MACE-MPA-0 (machine-learned potential) run on tetragonal CoVAl intermetallic [I4mm, No. 107] finished: bulk modulus = 163 GPa
PET-MAD-S 1.6 (machine-learned potential) run on triclinic Ag2 Ca1 Pb1 S1 Se3 [P1, No. 1], at 1.5 GPa finished: volume = 25 Å³/atom
HSE12 run on orthorhombic Ta6CrMo5 intermetallic [Immm, No. 71], (010) plane strained biaxially by +1.5% finished: calculated band gap = 0.0 eV
PET-OMat-S (machine-learned potential) run on triclinic ordered FeSi4As1.5P2.5 [P1, No. 1], P1-ordered, unlike-pair fraction 42% finished: energy of formation = -0.2 eV/atom
GW (G0W0@PBE) run on monoclinic O2 Si1 [Cc, No. 9] finished: calculated smallest direct gap = 8.591 eV; vs experiment: O2 Si1 (P42/mnm): optical gap = 8.75 eV (single crystal, 290 K, optical absorption threshold)
HSE12s run on hexagonal TiPdGe (titanium palladium germanide) [P-62m, No. 189], +2.4% strain along the [0001] axis, no transverse cell relaxation finished: calculated band gap = 0.0 eV
MACE-MPA-0+D3(BJ) (machine-learned potential) run on rhombohedral Al1 La1 O6 Sc1 Y1 [R3, No. 146] finished: energy of formation = -3.6 eV/atom
PBE0 run on monoclinic Br1 Cl3 Ga1 Na1 [Cm, No. 8], -1.2% uniaxial strain parallel to [010] finished: calculated smallest direct gap = 6.077 eV